When Al4NPAs2 [Pm] is calculated with HSEsol, the calculated band-gap energy is 0.39 eV.

We ran SCAN+rVV10 on ordered Ga<sub>0.25</sub>Al<sub>0.75</sub> [Cmmm] and found that its formation energy per atom is 0.00 eV per atom.

We ran PET-OMAD-S (machine-learned potential) on LiVTe2 [P63/mmc] (-1% biaxial strain in the (0001) plane) and found that its E(ε) − E(0) is 1.530 meV/atom and its mean biaxial stress (tension positive) is -1.190 GPa.

When K<sub>6</sub>O<sub>2</sub>Te [P-31m] is calculated with hybrid DFT (HSE06), the crystallographic density D<sub>x</sub> is 2.094 g/cm3, the mean nearest-neighbour distance is 2.707 angstrom, the a is 7.037 angstrom, the lattice constant c is 7.290 angstrom and the mean distance d<sub>avg</sub> of the 6 nearest atoms from the Te site is 3.540 angstrom.

We ran MN12-SX on HfSiC<sub>2</sub> [P3m1] (-1% [0001] uniaxial strain) and found that its calculated smallest direct gap is 2.309 eV.

When Ag10InSn [C2/m] is calculated with hybrid DFT (HSE06), the density of states N(E) averaged over approximately E<sub>F</sub> ± 0.4 eV is 0.228 states/eV per atom.

We ran DFT (PBEsol) on CaBeSi2As4 [I-4] and found that its minimum optical phonon frequency ω<sub>min</sub> at the Γ point (imaginary modes negative) is 48.74 cm^-1.

We ran PET-OMat-S (machine-learned potential) on CdSiPBi [I2<sub>1</sub>2<sub>1</sub>2<sub>1</sub>] and found that its atomic volume is 27.6 Å³/atom.

We ran DFT (PBEsol) on Ag<sub>3</sub>AuS<sub>2</sub> [R32] and found that its static relative permittivity is 13.7.

When Sb<sub>2</sub>S<sub>2</sub>Te [R-3m] is calculated with rev-vdW-DF2, the bulk modulus K is 36 GPa.

We ran DFT (PBEsol) on Y<sub>4</sub>AuZn [P4/mmm] and found that its density of states N(E) averaged over approximately E<sub>F</sub> ± 0.2 eV is 1.521 states/eV per atom.

We ran PET-OMAD-S (machine-learned potential) on SrZn<sub>2</sub>P<sub>2</sub> [P-3m1] and found that its Hill-averaged shear modulus G<sub>H</sub> is 44.86 GPa, its Young's modulus (Voigt–Reuss–Hill average) is 110.3 GPa, its single-crystal elastic constant C11 is 140.8 GPa, its single-crystal elastic constant C12 is 33.48 GPa, its single-crystal elastic constant C13 is 36.04 GPa and its single-crystal elastic constant C33 is 121.1 GPa.

When Ca<sub>2</sub>Pd [I4/mcm] is calculated with DFT-LDA, the formation energy per atom is -0.53 eV per atom.

When chalcopyrite AgGaSe<sub>2</sub> [I-42d] is calculated with DFT (r2SCAN), the atomic volume is 24.9 Å³/atom. Measurements on it find a volume of 24.42 Å³/atom (diffraction).

When In2Al3As4Sb [Cm] is calculated with DFT-LDA (remark: doubtful: it includes the strain energy of another functional's geometry), the formation energy per atom is -0.30 eV per atom.

We ran PET-MAD-S 1.6+D3(BJ) (machine-learned potential) on MgBi2F12 [P-1] and found that its Hill-averaged shear modulus G<sub>H</sub> is 19.44 GPa, its Young's modulus (Voigt–Reuss–Hill average) is 46.37 GPa and its ν<sub>VRH</sub> is 0.192.

When Ca<sub>6</sub>Ni<sub>3</sub>Pd<sub>2</sub>Rh [Immm] is calculated with DFT (r2SCAN), the atomic volume is 20.3 Å³/atom.

When InAl<sub>3</sub>N<sub>2</sub>As<sub>2</sub> [P3m1] is calculated with PBE0, the calculated smallest direct gap is 0.436 eV.

When In<sub>2</sub>Ga<sub>2</sub>NSb<sub>3</sub> [P3m1] (constrained to the In<sub>2</sub>Al<sub>2</sub>NSb<sub>3</sub> lattice) is calculated with PET-OMAD-S (machine-learned potential), the minimum optical phonon frequency ω<sub>min</sub> at the Γ point (imaginary modes negative) is 27.08 cm^-1.

When In<sub>4</sub>BiSb<sub>3</sub> [I4mm] is calculated with hybrid DFT (HSE06), the atomic volume is 29.5 Å³/atom.

When ordered In<sub>0.8</sub>Al<sub>0.2</sub>P [Imm2] is calculated with PET-OMAD-S (machine-learned potential), the Hill-averaged shear modulus G<sub>H</sub> is 32.05 GPa, the Young's modulus (Voigt–Reuss–Hill average) is 83.07 GPa, the frequency of the highest optical mode at Γ in the computed cell is 407.3 cm^-1, the ν<sub>VRH</sub> is 0.296, the empirical-model Hv is 4.839 GPa and the polycrystalline longitudinal elastic wave velocity v<sub>l</sub> is 5.023 km/s.

When SnGePAs [R3m] is calculated with DFT (PBEsol), the atomic volume is 24.2 Å³/atom.

When SrCu2Sn2 [C2/m] (+2% uniaxial strain along [001]) is calculated with DFT (r2SCAN), the minimum optical phonon frequency ω<sub>min</sub> at the Γ point (imaginary modes negative) is 94.08 cm^-1.

We ran PBEsol+D3(BJ) on MgGa<sub>2</sub>S<sub>2</sub>Te<sub>2</sub> [C2] and found that its atomic volume is 25.3 Å³/atom.

We ran rVV10 on ordered Mo<sub>0.5</sub>W<sub>0.5</sub>S<sub>2</sub> [P-6m2] and found that its atomic volume is 18.6 Å³/atom.

When In2Al2N3As [C2] is calculated with WC, the atomic volume is 15.4 Å³/atom.

When BeZn3Te4 [I-42m] is calculated with PET-OMat-S+D3(BJ) (machine-learned potential), the atomic volume is 26.4 Å³/atom.

When Al5Ga [C2] is calculated with DFT (PBEsol) (remark: doubtful: the cell and its end members may not have kept one structure), the ΔH<sub>mix</sub> from the R-3m end members Ga and Al is -28.59 meV/atom.

We ran DFT (r2SCAN) on Zr4GeSi [I422] (-3% biaxial strain in the (100) plane) (remark: without LO-TO splitting) and found that its highest-frequency Γ mode without LO–TO splitting is 342 cm^-1.

When Al<sub>4</sub>P<sub>3</sub>N [Pm-3m] is calculated with DFT-LDA, the atomic volume is 14.0 Å³/atom.

We ran PBEsol+DMFT on CrB [Cmcm] and found that its largest persistent d-electron local moment in the paramagnet is 0.203 Bohr magnetons, its largest instantaneous d-shell magnetic moment is 1.872 Bohr magnetons and its m*/m<sub>band</sub> is 1.257.

We ran DFT (PBEsol) on Ba<sub>2</sub>Y<sub>2</sub>Ag<sub>2</sub>S<sub>2</sub>TeSe<sub>3</sub> [Cm] and found that its bulk modulus K is 52 GPa.